{"compound": "As₂Sb₂SeTe₅", "space_group": "Pm, #6", "system": "(001) in-plane biaxial strain of +1%", "method": "PBE+D3(BJ)", "a-axis length [Å]": 7.193, "b lattice parameter [Å]": 4.159, "length of lattice vector c [Å]": 9.859, "ρ [g/cm³]": 6.433, "mean nearest-neighbour (NN) spacing [Å]": 2.852, "shortest As–neighbor distance in the first coordination shell [Å]": 2.570}
{"compound": "As₄Ga₅P", "space_group": "I4̄m2, #119", "method": "DFT (PBE)", "a-axis length [Å]": 4.033, "length of lattice vector c [Å]": 28.43, "ρ [g/cm³]": 4.877, "mean nearest-neighbour (NN) spacing [Å]": 2.461}
{"compound": "Zn5S4Se", "space_group": "R3m", "method": "DFT (PBEsol)", "a-axis length [Å]": 3.825, "length of lattice vector c [Å]": 46.99, "ρ [g/cm³]": 4.469, "mean nearest-neighbour (NN) spacing [Å]": 2.330}
{"compound": "RuCo2Cu", "space_group": "Cm", "system": "+3% biaxial strain in the (100) plane", "method": "DFT (PBE)", "a-axis length [Å]": 8.451, "b lattice parameter [Å]": 2.625, "length of lattice vector c [Å]": 4.602, "ρ [g/cm³]": 9.368, "mean nearest-neighbour (NN) spacing [Å]": 2.520, "shortest Cu–neighbor distance in the first coordination shell [Å]": 2.555}
{"compound": "B₂Mn", "space_group": "P6/mmm, #191", "system": "(0001) in-plane biaxial strain of +1.6%", "method": "DFT (PBEsol)", "a-axis length [Å]": 3.036, "length of lattice vector c [Å]": 2.851, "ρ [g/cm³]": 5.587, "mean nearest-neighbour (NN) spacing [Å]": 1.922, "shortest Mn–neighbor distance in the first coordination shell [Å]": 2.259, "longest Mn bond length in the first coordination shell [Å]": 2.259, "measured": "unstrained B2Mn (P6/mmm): a = 3.009, c = 3.039 Å, density 5.3 g/cm³"}
{"compound": "V2WNb2C5", "space_group": "R-3m", "system": "+1% biaxial strain in the (0001) plane", "method": "DFT (PBEsol)", "a-axis length [Å]": 3.081, "length of lattice vector c [Å]": 36.81, "ρ [g/cm³]": 8.751, "mean nearest-neighbour (NN) spacing [Å]": 2.147, "shortest C–neighbor distance in the first coordination shell [Å]": 2.112, "longest C bond length in the first coordination shell [Å]": 2.216}
{"compound": "B-Nb₂O₅", "system": "ε_[010] = +2%, uniaxial", "method": "DFT (PBE)", "a-axis length [Å]": 12.82, "b lattice parameter [Å]": 5.040, "length of lattice vector c [Å]": 5.599, "ρ [g/cm³]": 5.021, "mean nearest-neighbour (NN) spacing [Å]": 1.866, "shortest Nb–neighbor distance in the first coordination shell [Å]": 1.804, "measured": "Nb2O5 (C2/c): a = 12.73 Å (crystal structure determination, on the paper's own axes); unstrained Nb2O5 (B, C2/c): density 5.29 g/cm³ (X-ray)"}
{"compound": "Cr₃Na₂O₈Sb", "space_group": "R3̄m, #166", "method": "PBE+U", "a-axis length [Å]": 6.223, "length of lattice vector c [Å]": 15.31}
{"compound": "B₈FeMg₃", "space_group": "Cmmm, #65", "system": "(001) in-plane biaxial strain of +1.5%", "method": "DFT (PBE)", "a-axis length [Å]": 6.848, "b lattice parameter [Å]": 10.66, "length of lattice vector c [Å]": 3.018, "ρ [g/cm³]": 3.245, "mean nearest-neighbour (NN) spacing [Å]": 1.970, "shortest B–neighbor distance in the first coordination shell [Å]": 1.722}
{"compound": "HfTe₂", "system": "isolated sheet", "method": "DFT (PBE)", "a-axis length [Å]": 3.984, "mean nearest-neighbour (NN) spacing [Å]": 2.901, "height difference Δz between the highest and lowest atoms [Å]": 3.535, "shortest Hf–neighbor distance in the first coordination shell [Å]": 2.901, "longest Hf bond length in the first coordination shell [Å]": 2.901}
{"compound": "InCo3BiS2", "space_group": "R-3m", "system": "-1.5% biaxial strain in the (0001) plane", "method": "DFT (PBEsol)", "a-axis length [Å]": 5.268, "length of lattice vector c [Å]": 13.35, "ρ [g/cm³]": 8.770, "mean nearest-neighbour (NN) spacing [Å]": 2.296, "shortest In–neighbor distance in the first coordination shell [Å]": 2.695, "longest In bond length in the first coordination shell [Å]": 2.695}
{"compound": "Sr2CrN3", "space_group": "P-1", "system": "at 12 GPa", "method": "DFT (r2SCAN)", "a-axis length [Å]": 5.445, "b lattice parameter [Å]": 5.780, "length of lattice vector c [Å]": 6.475, "ρ [g/cm³]": 5.259, "mean nearest-neighbour (NN) spacing [Å]": 2.002, "shortest N–neighbor distance in the first coordination shell [Å]": 1.698, "measured": "Sr2CrN3 (P-1): a = 5.718, b = 5.954, c = 6.659 Å (single crystal, 173 K, single-crystal X-ray diffraction, on the paper's own axes)"}
{"compound": "Si₄TiV", "space_group": "P2₁/m, #11", "method": "DFT (r2SCAN)", "a-axis length [Å]": 6.810, "b lattice parameter [Å]": 3.550, "length of lattice vector c [Å]": 6.931, "ρ [g/cm³]": 4.327, "mean nearest-neighbour (NN) spacing [Å]": 2.466, "interaxial angle β in the conventional cell [degrees]": 104.7}
{"compound": "AlCuNiTi", "space_group": "P4mm, #99", "method": "DFT (PBE)", "a-axis length [Å]": 2.865, "length of lattice vector c [Å]": 6.529, "ρ [g/cm³]": 6.107, "mean nearest-neighbour (NN) spacing [Å]": 2.543}
{"compound": "PdTe2", "space_group": "P-3m1", "system": "at 3 GPa", "method": "DFT (PBE)", "a-axis length [Å]": 4.049, "length of lattice vector c [Å]": 5.056, "ρ [g/cm³]": 8.364, "mean nearest-neighbour (NN) spacing [Å]": 2.709, "shortest Pd–neighbor distance in the first coordination shell [Å]": 2.709, "longest Pd bond length in the first coordination shell [Å]": 2.709, "measured": "PdTe2 (CdI2 type, P-3m1) at ambient pressure: density 8.29 g/cm³ (polycrystal); PdTe2 (merenskyite, P-3m1) at ambient pressure: a = 4.037, c = 5.132 Å"}
{"compound": "SnSeTe", "space_group": "P3m1", "system": "-1% biaxial strain in the (0001) plane", "method": "PBE+D3(BJ)", "a-axis length [Å]": 4.079, "ρ [g/cm³]": 6.705, "mean nearest-neighbour (NN) spacing [Å]": 2.879, "shortest Te–neighbor distance in the first coordination shell [Å]": 2.957}
{"compound": "Ge₂SeTe", "space_group": "P2₁/m, #11", "method": "r²SCAN+rVV10", "a-axis length [Å]": 4.350, "b lattice parameter [Å]": 4.038, "length of lattice vector c [Å]": 11.86, "ρ [g/cm³]": 5.693, "mean nearest-neighbour (NN) spacing [Å]": 2.625, "interaxial angle β in the conventional cell [degrees]": 99.75}
{"compound": "CoGa₈Gd₂", "space_group": "P4/mmm, #123", "method": "PBE+U", "a-axis length [Å]": 4.273, "length of lattice vector c [Å]": 11.21, "measured": "a = 4.265, c = 11.099 Å (tetragonal Ho2CoGa8 type, powder XRD)"}
{"compound": "demicheleite-(Cl) (BiClS)", "space_group": "Pnma, #62", "system": "P = 3 GPa", "method": "r²SCAN+D3(BJ)", "a-axis length [Å]": 7.609, "b lattice parameter [Å]": 3.939, "length of lattice vector c [Å]": 9.461, "ρ [g/cm³]": 6.476, "mean nearest-neighbour (NN) spacing [Å]": 2.719, "shortest S–neighbor distance in the first coordination shell [Å]": 2.619, "measured": "BiClS (Pnma): a = 7.75, b = 3.994, c = 9.976 Å (powder X-ray diffraction, on the paper's own axes); BiClS (Pnma) at ambient pressure: density 6.04 g/cm³ (298 K, X-ray)"}
{"compound": "C₂SiW", "space_group": "P6₃mc, #186", "method": "DFT (PBEsol)", "a-axis length [Å]": 3.087, "length of lattice vector c [Å]": 11.20, "ρ [g/cm³]": 8.479, "mean nearest-neighbour (NN) spacing [Å]": 1.928}
{"compound": "HfN₅Ti₂Zr₂", "space_group": "R3m, #160", "system": "(0001) in-plane biaxial strain of +1.6%", "method": "DFT (PBEsol)", "a-axis length [Å]": 3.173, "length of lattice vector c [Å]": 37.65, "ρ [g/cm³]": 7.992, "mean nearest-neighbour (NN) spacing [Å]": 2.207, "shortest Ti–neighbor distance in the first coordination shell [Å]": 2.147, "longest Ti bond length in the first coordination shell [Å]": 2.205}
{"compound": "AuCu2I3", "space_group": "P3m1", "system": "-2.4% uniaxial strain along [11-20]", "method": "DFT (PBEsol)", "a-axis length [Å]": 4.301, "length of lattice vector c [Å]": 21.68, "ρ [g/cm³]": 6.867, "mean nearest-neighbour (NN) spacing [Å]": 2.600, "shortest I–neighbor distance in the first coordination shell [Å]": 2.571, "longest I bond length in the first coordination shell [Å]": 2.795}
{"compound": "SrNbO3", "space_group": "Pnma", "method": "DFT (PBE)", "a-axis length [Å]": 5.732, "b lattice parameter [Å]": 8.113, "length of lattice vector c [Å]": 5.735, "ρ [g/cm³]": 5.692, "mean nearest-neighbour (NN) spacing [Å]": 2.166, "shortest Sr–neighbor distance in the first coordination shell [Å]": 2.682, "measured": "a = 5.689, b = 8.068, c = 5.694 Å (diffraction, on the paper's own axes)"}
{"compound": "PtTaZnZr", "space_group": "P4mm, #99", "method": "DFT (PBEsol)", "a-axis length [Å]": 3.418, "length of lattice vector c [Å]": 5.817, "ρ [g/cm³]": 13.01, "mean nearest-neighbour (NN) spacing [Å]": 2.781}